{"formula": "TaNbW2S8", "sg": "P1", "case": "-2% isotropic strain within the (100) plane", "xc": "PBE+D3(BJ)", "remark": "doubtful: it relaxed to a cell whose proportions differ from the given one's by over 8%", "atomic volume [Å^3/atom]": 17.5}
{"formula": "Cd2ZnS2Se", "sg": "Imm2", "case": "+1% [100] uniaxial strain", "xc": "PET-OMat-S (machine-learned potential)", "atomic volume [Å^3/atom]": 25.3}
{"formula": "Pd2Ag3Cu2Ga", "sg": "Pmmm", "xc": "PET-OMat-S (machine-learned potential)", "atomic volume [Å^3/atom]": 15.3}
{"formula": "In2GaN3", "sg": "I-4m2", "xc": "PET-MAD-S 1.6 (machine-learned potential)", "atomic volume [Å^3/atom]": 14.1}
{"formula": "Sr2HfZrO6", "sg": "P2_1/c", "case": "+2.4% isotropic strain within the (001) plane", "xc": "MACE-MPA-0 (machine-learned potential)", "atomic volume [Å^3/atom]": 14.5}
{"formula": "InScGaAlO6", "sg": "R3", "case": "+1.5% [0001] uniaxial strain", "xc": "MACE-MPA-0 (machine-learned potential)", "atomic volume [Å^3/atom]": 11.0}
{"formula": "Pb3Hg3Se2Te4", "sg": "P3m1", "xc": "PET-MAD-S 1.6 (machine-learned potential)", "atomic volume [Å^3/atom]": 38.9}
{"formula": "C15 HfCo2", "sg": "Fd-3m", "case": "ferromagnetic", "xc": "GGA-PBE", "atomic volume [Å^3/atom]": 13.5, "measured": "HfCo2 (Fd-3m): volume = 13.68 Å³/atom (diffraction)"}
{"formula": "Sc4AsN3", "sg": "Cm", "xc": "GGA-PBEsol", "atomic volume [Å^3/atom]": 16.7}
{"formula": "AlGaN2", "sg": "P3m1", "case": "-2% biaxial strain in the (11-20) plane", "xc": "r²SCAN", "atomic volume [Å^3/atom]": 10.6}
{"formula": "ordered Ta0.5Nb0.5Ru", "sg": "I4/mmm", "case": "at a pressure of 10 GPa", "xc": "PET-MAD-S 1.6 (machine-learned potential)", "remark": "doubtful: it relaxed to a cell whose proportions differ from the given one's by over 8%", "atomic volume [Å^3/atom]": 15.1}
{"formula": "GaN5O14", "sg": "I-4", "case": "+4.5% isotropic strain within the (001) plane", "xc": "MACE-MPA-0+D3(BJ) (machine-learned potential)", "atomic volume [Å^3/atom]": 14.8, "measured": "unstrained GaN5O14 (C2): volume = 12.78 Å³/atom (173 K, diffraction)"}
{"formula": "ordered AlP0.5As0.5", "sg": "P3m1", "case": "+3.6% isotropic strain within the (0001) plane", "xc": "LDA", "atomic volume [Å^3/atom]": 22.3}
{"formula": "SnSiGeC", "sg": "R3m", "xc": "WC", "atomic volume [Å^3/atom]": 18.8}
{"formula": "A15 Nb3Pt", "sg": "Pm-3n", "case": "at 6 GPa", "xc": "LAK", "atomic volume [Å^3/atom]": 17.7, "measured": "Nb3Pt (Pm-3n) at ambient pressure: volume = 17.16 Å³/atom (diffraction)"}
{"formula": "CrS2", "sg": "I-42d", "xc": "LDA", "remark": "doubtful: the cells may be in different spin or electronic states, so their differences needn't come from the stated change", "atomic volume [Å^3/atom]": 19.7}